| crystal | space group | system | functional | remark | mean atomic volume [Å3/atom] | observed |
|---|---|---|---|---|---|---|
| GaIn<sub>3</sub>Ni<sub>8</sub>Fe<sub>4</sub> | Pm-3m | - | r2SCAN | - | 12.9 | - |
| Al<sub>4</sub>NiPtAgRu | Pmmm | - | HSE12s | - | 13.6 | - |
| Br2FHSr2 | P-4m2 | - | HSE06 | - | 22.1 | - |
| NaCl-type GaTe | - | under an applied pressure of 4 GPa | LDA | - | 22.8 | GaTe (C2/m) at ambient pressure: volume 29.94 Å³/atom (diffraction) |
| Bi<sub>4</sub>Mg<sub>2</sub>CaSrCs<sub>4</sub> | C2 | - | SevenNet-0 (machine-learned potential) | doubtful: it relaxed to a cell whose proportions differ from the given one's by over 8% | 44.6 | - |
| Au<sub>2</sub>Na<sub>2</sub>SeS<sub>5</sub> | C2 | - | OFR2 | - | 23.1 | - |
| kesterite ZnCu<sub>2</sub>SiS<sub>4</sub> | I-4 | - | WC | - | 17.7 | ZnCu2SiS4 (Pmn21): volume 18.26 Å³/atom (296 K, diffraction) |
| Sr2ZnF6 | I4/mmm | - | PBEsol | - | 13.6 | - |
| Hg<sub>3</sub>Sn<sub>3</sub>Se<sub>2</sub>Te<sub>4</sub> | C2/m | ordered C2/m structure with 33% unlike-atom pairs | PET-OMAD-S (machine-learned potential) | - | 27.2 | - |
| PtPdLaGe<sub>2</sub> | I-4m2 | - | PBEsol | - | 19.1 | - |
| Sc2Cr2CSi2 | C2/m | +2% uniaxial strain along [001] | PBEsol | - | 14.0 | - |
| Sr<sub>2</sub>Ca<sub>2</sub>SiGe | P-4m2 | - | HSE12s | - | 34.2 | - |